{"formula": "Pb₂MgSe₂Te", "sg": "I4/mmm, No. 139", "xc": "PBEsol", "mean lattice thermal conductivity at 300 K [W/(m K)]": 1.736, "lattice thermal conductivity across the c axis at 300 K [W/(m K)]": 2.039, "lattice thermal conductivity along the c axis at 300 K [W/(m K)]": 1.130, "mean lattice thermal conductivity at 300 K with a single isotope of each element [W/(m K)]": 1.742}
{"formula": "cubic strontium difluoride", "sg": "Fm3̄m, No. 225", "case": "biaxially strained by -2.4% in the (001) plane", "lab value": "unstrained SrF2 (Fm-3m): thermal conductivity = 0.1 W/(cm K); unstrained SrF2 (cubic, Fm-3m): thermal conductivity = 8.3 W/(m K) (single crystal, 300 K)", "xc": "PET-OMat-S (machine-learned potential)", "mean lattice thermal conductivity at 300 K [W/(m K)]": 8.887, "lattice thermal conductivity across the c axis at 300 K [W/(m K)]": 8.533, "lattice thermal conductivity along the c axis at 300 K [W/(m K)]": 9.594, "mean lattice thermal conductivity at 300 K with a single isotope of each element [W/(m K)]": 8.900}
{"formula": "ScAl₃N₄", "sg": "P3m1, No. 156", "xc": "PET-OMAD-S (machine-learned potential)", "mean lattice thermal conductivity at 300 K [W/(m K)]": 92.12, "lattice thermal conductivity across the c axis at 300 K [W/(m K)]": 114.4, "lattice thermal conductivity along the c axis at 300 K [W/(m K)]": 47.51, "mean lattice thermal conductivity at 300 K with a single isotope of each element [W/(m K)]": 92.19}
{"formula": "BaHgO₂", "sg": "R3̄m, No. 166", "xc": "PET-OMat-S (machine-learned potential)", "mean lattice thermal conductivity at 300 K [W/(m K)]": 5.322, "lattice thermal conductivity across the c axis at 300 K [W/(m K)]": 4.379, "lattice thermal conductivity along the c axis at 300 K [W/(m K)]": 7.207, "mean lattice thermal conductivity at 300 K with a single isotope of each element [W/(m K)]": 5.345}
{"formula": "B3 aluminium arsenide", "lab value": "thermal conductivity = 0.91 W/(cm K)", "xc": "PET-MAD-S 1.6+D3(BJ) (machine-learned potential)", "mean lattice thermal conductivity at 300 K [W/(m K)]": 90.76, "mean lattice thermal conductivity at 300 K with a single isotope of each element [W/(m K)]": 90.76}
{"formula": "Li₂ZrN₂ (lithium zirconium nitride)", "sg": "P3̄m1, No. 164", "xc": "PET-OMat-S (machine-learned potential)", "mean lattice thermal conductivity at 300 K [W/(m K)]": 9.910, "lattice thermal conductivity across the c axis at 300 K [W/(m K)]": 11.95, "lattice thermal conductivity along the c axis at 300 K [W/(m K)]": 5.838, "mean lattice thermal conductivity at 300 K with a single isotope of each element [W/(m K)]": 10.13}
{"formula": "GaAlO3", "sg": "R3m", "case": "+0.5% biaxial strain in the (0001) plane", "xc": "rev-vdW-DF2", "remark": "doubtful", "mean lattice thermal conductivity at 300 K [W/(m K)]": 4.048, "lattice thermal conductivity across the c axis at 300 K [W/(m K)]": 4.983, "lattice thermal conductivity along the c axis at 300 K [W/(m K)]": 2.176, "mean lattice thermal conductivity at 300 K with a single isotope of each element [W/(m K)]": 4.054}
{"formula": "β-Si3N4", "sg": "P63/m", "case": "started as P63/m", "lab value": "thermal conductivity = 30 W/(m K) (ceramic, hot-pressed with sintering aids), thermal conductivity = 69 W/(m K) (in the basal plane, 300 K), thermal conductivity = 180 W/(m K) (β, along c, from thermal diffusivity)", "xc": "PET-OMat-S (machine-learned potential)", "mean lattice thermal conductivity at 300 K [W/(m K)]": 153.2, "lattice thermal conductivity across the c axis at 300 K [W/(m K)]": 107.0, "lattice thermal conductivity along the c axis at 300 K [W/(m K)]": 245.4, "mean lattice thermal conductivity at 300 K with a single isotope of each element [W/(m K)]": 160.0}
{"formula": "LiZnP", "sg": "F-43m", "case": "-0.5% uniaxial strain along [001]", "xc": "PET-MAD-S 1.6 (machine-learned potential)", "mean lattice thermal conductivity at 300 K [W/(m K)]": 9.925, "lattice thermal conductivity across the c axis at 300 K [W/(m K)]": 10.07, "lattice thermal conductivity along the c axis at 300 K [W/(m K)]": 9.633, "mean lattice thermal conductivity at 300 K with a single isotope of each element [W/(m K)]": 10.20}
{"formula": "anatase-type zirconium(IV) oxide", "sg": "I4₁/amd, No. 141", "lab value": "ZrO2 (cubic fluorite, Fm-3m): thermal conductivity = 2.09 W/(m K); ZrO2 (cubic, Fm-3m): thermal conductivity = 2 W/(m K) (ceramic); ZrO2 (phase not stated): thermal conductivity = 0.0209 W/(cm K)", "xc": "PET-OMat-S+D3(BJ) (machine-learned potential)", "mean lattice thermal conductivity at 300 K [W/(m K)]": 11.62, "lattice thermal conductivity across the c axis at 300 K [W/(m K)]": 14.09, "lattice thermal conductivity along the c axis at 300 K [W/(m K)]": 6.681, "mean lattice thermal conductivity at 300 K with a single isotope of each element [W/(m K)]": 11.73}
{"formula": "4H-zinc monosulfide", "lab value": "ZnS (cubic, F-43m): thermal conductivity = 27 W/(m K) (single crystal, undoped); ZnS (wurtzite, P63mc): thermal conductivity = 27 W/(m K) (in the basal plane); ZnS (zincblende, F-43m): thermal conductivity = 26.4 W/(m K) (273 K, mineral)", "xc": "PET-OMat-S+D3(BJ) (machine-learned potential)", "mean lattice thermal conductivity at 300 K [W/(m K)]": 33.49, "lattice thermal conductivity across the c axis at 300 K [W/(m K)]": 34.23, "lattice thermal conductivity along the c axis at 300 K [W/(m K)]": 32.01, "mean lattice thermal conductivity at 300 K with a single isotope of each element [W/(m K)]": 37.70}
{"formula": "zinc-blende aluminum monophosphide", "sg": "F4̄3m, No. 216", "case": "biaxially strained by +2% in the (001) plane", "lab value": "unstrained AlP (F-43m): thermal conductivity = 90 W/(m K) (300 K); unstrained AlP (zincblende, F-43m): thermal conductivity = 0.9 W/(cm K)", "xc": "PET-MAD-S 1.6 (machine-learned potential)", "mean lattice thermal conductivity at 300 K [W/(m K)]": 106.8, "lattice thermal conductivity across the c axis at 300 K [W/(m K)]": 108.5, "lattice thermal conductivity along the c axis at 300 K [W/(m K)]": 103.5, "mean lattice thermal conductivity at 300 K with a single isotope of each element [W/(m K)]": 106.8}
{"formula": "Ga₂AlAs₃", "sg": "I4̄m2, No. 119", "case": "ε_[100] = +1.5%, uniaxial", "xc": "PET-MAD-S 1.6 (machine-learned potential)", "mean lattice thermal conductivity at 300 K [W/(m K)]": 31.93, "lattice thermal conductivity across the c axis at 300 K [W/(m K)]": 35.93, "lattice thermal conductivity along the c axis at 300 K [W/(m K)]": 23.93, "mean lattice thermal conductivity at 300 K with a single isotope of each element [W/(m K)]": 32.49}
{"formula": "zinc-blende InP", "sg": "F-43m", "case": "at 3 GPa", "lab value": "InP (cubic, F-43m) at ambient pressure: thermal conductivity = 70 W/(m K)", "xc": "PET-MAD-S 1.6+D3(BJ) (machine-learned potential)", "mean lattice thermal conductivity at 300 K [W/(m K)]": 60.67, "mean lattice thermal conductivity at 300 K with a single isotope of each element [W/(m K)]": 61.29}
{"formula": "w-aluminium nitride", "lab value": "thermal conductivity = 285 W/(m K) (300 K), thermal conductivity = 2.85 W/(cm K), or 285 W/(m K) (2H), thermal conductivity = 170 W/(m K) (packaging ceramic)", "xc": "PET-OMat-S (machine-learned potential)", "mean lattice thermal conductivity at 300 K [W/(m K)]": 269.2, "lattice thermal conductivity across the c axis at 300 K [W/(m K)]": 277.9, "lattice thermal conductivity along the c axis at 300 K [W/(m K)]": 251.7, "mean lattice thermal conductivity at 300 K with a single isotope of each element [W/(m K)]": 269.5}
{"formula": "wurtzite zinc monoxide", "case": "biaxially strained by -0.8% in the (0001) plane", "lab value": "unstrained ZnO (P63mc): thermal conductivity = 54 W/(m K) (300 K, handbook value), thermal conductivity = 54 W/(m K) (single crystal, along c, 300 K); unstrained ZnO (wurtzite, P63mc): thermal conductivity = 60 W/(m K) (in the basal plane)", "xc": "PET-MAD-S 1.6 (machine-learned potential)", "mean lattice thermal conductivity at 300 K [W/(m K)]": 55.88, "lattice thermal conductivity across the c axis at 300 K [W/(m K)]": 50.74, "lattice thermal conductivity along the c axis at 300 K [W/(m K)]": 66.15, "mean lattice thermal conductivity at 300 K with a single isotope of each element [W/(m K)]": 63.05}
{"formula": "B₄SbP₃", "sg": "P4̄3m, No. 215", "xc": "PET-MAD-S 1.6 (machine-learned potential)", "mean lattice thermal conductivity at 300 K [W/(m K)]": 159.0, "mean lattice thermal conductivity at 300 K with a single isotope of each element [W/(m K)]": 187.1}
{"formula": "ScAlN₂", "sg": "P3m1, No. 156", "case": "biaxially strained by +2.4% in the (0001) plane", "xc": "PET-OMAD-S (machine-learned potential)", "mean lattice thermal conductivity at 300 K [W/(m K)]": 58.17, "lattice thermal conductivity across the c axis at 300 K [W/(m K)]": 57.61, "lattice thermal conductivity along the c axis at 300 K [W/(m K)]": 59.27, "mean lattice thermal conductivity at 300 K with a single isotope of each element [W/(m K)]": 58.19}
{"formula": "2H-SiC", "sg": "P63mc", "case": "+2.25% shear strain between [0001] and [11-20]", "lab value": "unstrained SiC (6H, P63mc): thermal conductivity = 273 W/(m K) (single crystal, along c, 300 K, semi-insulating); unstrained SiC (hexagonal α, P63mc): thermal conductivity = 490 W/(m K) (single crystal, in the basal plane, 298 K); unstrained SiC (phase not stated): thermal conductivity = 5 W/(cm K) (approximate value)", "xc": "PET-MAD-S 1.6 (machine-learned potential)", "mean lattice thermal conductivity at 300 K [W/(m K)]": 464.8, "lattice thermal conductivity across the c axis at 300 K [W/(m K)]": 486.0, "lattice thermal conductivity along the c axis at 300 K [W/(m K)]": 422.6, "mean lattice thermal conductivity at 300 K with a single isotope of each element [W/(m K)]": 509.9}
{"formula": "cubic BAs", "sg": "F-43m", "case": "-1.5% biaxial strain in the (001) plane", "lab value": "unstrained BAs (F-43m): thermal conductivity = 1200 W/(m K) (300 K); unstrained BAs (zincblende, F-43m): thermal conductivity = 1300 W/(m K) (single crystal, 298 K), thermal conductivity = 11.4 W/(cm K)", "xc": "PET-OMat-S (machine-learned potential)", "mean lattice thermal conductivity at 300 K [W/(m K)]": 1058, "lattice thermal conductivity across the c axis at 300 K [W/(m K)]": 1052, "lattice thermal conductivity along the c axis at 300 K [W/(m K)]": 1071, "mean lattice thermal conductivity at 300 K with a single isotope of each element [W/(m K)]": 1192}
{"formula": "KLaTe₂", "sg": "R3̄m, No. 166", "xc": "PET-MAD-S 1.6 (machine-learned potential)", "mean lattice thermal conductivity at 300 K [W/(m K)]": 2.396, "lattice thermal conductivity across the c axis at 300 K [W/(m K)]": 2.875, "lattice thermal conductivity along the c axis at 300 K [W/(m K)]": 1.436, "mean lattice thermal conductivity at 300 K with a single isotope of each element [W/(m K)]": 2.433}
{"formula": "half-Heusler ZrCoBi", "lab value": "thermal conductivity = 9 W/(m K) (polycrystal, 295 K, less the electrons' part)", "xc": "PET-OMat-S (machine-learned potential)", "mean lattice thermal conductivity at 300 K [W/(m K)]": 15.96, "mean lattice thermal conductivity at 300 K with a single isotope of each element [W/(m K)]": 16.30}
{"formula": "B4AsN3", "sg": "P-43m", "xc": "PBEsol", "mean lattice thermal conductivity at 300 K [W/(m K)]": 54.00, "mean lattice thermal conductivity at 300 K with a single isotope of each element [W/(m K)]": 56.50}
{"formula": "wurtzite BeO", "sg": "P63mc", "lab value": "thermal conductivity = 220 W/(m K), thermal conductivity = 370 W/(m K) (bromellite, in the basal plane), thermal conductivity = 2.5 W/(cm K) (approximate)", "xc": "PET-OMat-S (machine-learned potential)", "mean lattice thermal conductivity at 300 K [W/(m K)]": 297.5, "lattice thermal conductivity across the c axis at 300 K [W/(m K)]": 298.1, "lattice thermal conductivity along the c axis at 300 K [W/(m K)]": 296.4, "mean lattice thermal conductivity at 300 K with a single isotope of each element [W/(m K)]": 303.3}
{"formula": "CuAu-ordered GaAlAs₂", "sg": "P4̄m2, No. 115", "case": "biaxially strained by +2.4% in the (110) plane", "lab value": "unstrained Al0.5Ga0.5As (alloy, F-43m): thermal conductivity = 11 W/(m K) (alloy)", "xc": "PET-MAD-S 1.6 (machine-learned potential)", "mean lattice thermal conductivity at 300 K [W/(m K)]": 38.45, "lattice thermal conductivity across the c axis at 300 K [W/(m K)]": 40.08, "lattice thermal conductivity along the c axis at 300 K [W/(m K)]": 35.18, "mean lattice thermal conductivity at 300 K with a single isotope of each element [W/(m K)]": 39.21}
{"formula": "B3 beryllium monosulfide", "xc": "PBEsol", "mean lattice thermal conductivity at 300 K [W/(m K)]": 183.4, "mean lattice thermal conductivity at 300 K with a single isotope of each element [W/(m K)]": 203.6}
{"formula": "rock-salt barium monoselenide", "xc": "PET-MAD-S 1.6 (machine-learned potential)", "mean lattice thermal conductivity at 300 K [W/(m K)]": 9.258, "mean lattice thermal conductivity at 300 K with a single isotope of each element [W/(m K)]": 9.519}
{"formula": "AlBN₂", "sg": "P3m1, No. 156", "xc": "PET-OMAD-S (machine-learned potential)", "mean lattice thermal conductivity at 300 K [W/(m K)]": 31.10, "lattice thermal conductivity across the c axis at 300 K [W/(m K)]": 26.19, "lattice thermal conductivity along the c axis at 300 K [W/(m K)]": 40.91, "mean lattice thermal conductivity at 300 K with a single isotope of each element [W/(m K)]": 31.41}
{"formula": "zinc-blende gallium monoarsenide", "sg": "F4̄3m, No. 216", "case": "under 1.5 GPa pressure", "lab value": "GaAs (F-43m) at ambient pressure: thermal conductivity = 0.46 W/(cm K) (high resistivity)", "xc": "PET-OMat-S+D3(BJ) (machine-learned potential)", "mean lattice thermal conductivity at 300 K [W/(m K)]": 36.17, "mean lattice thermal conductivity at 300 K with a single isotope of each element [W/(m K)]": 36.97}
{"formula": "ScInN₂", "sg": "R3m, No. 160", "case": "under 10 GPa pressure", "xc": "PET-MAD-S 1.6 (machine-learned potential)", "mean lattice thermal conductivity at 300 K [W/(m K)]": 59.61, "lattice thermal conductivity across the c axis at 300 K [W/(m K)]": 69.47, "lattice thermal conductivity along the c axis at 300 K [W/(m K)]": 39.87, "mean lattice thermal conductivity at 300 K with a single isotope of each element [W/(m K)]": 59.88}
{"formula": "FeSeS", "sg": "P2₁2₁2, No. 18", "case": "superlattice with 2/2 periodicity", "xc": "PET-OMat-S (machine-learned potential)", "mean lattice thermal conductivity at 300 K [W/(m K)]": 15.82, "mean lattice thermal conductivity at 300 K with a single isotope of each element [W/(m K)]": 16.91}
{"formula": "Li₄SeS", "sg": "R3̄m, No. 166", "case": "superlattice with 2/2 periodicity", "xc": "PBEsol", "mean lattice thermal conductivity at 300 K [W/(m K)]": 6.850, "lattice thermal conductivity across the c axis at 300 K [W/(m K)]": 8.169, "lattice thermal conductivity along the c axis at 300 K [W/(m K)]": 4.213, "mean lattice thermal conductivity at 300 K with a single isotope of each element [W/(m K)]": 7.190}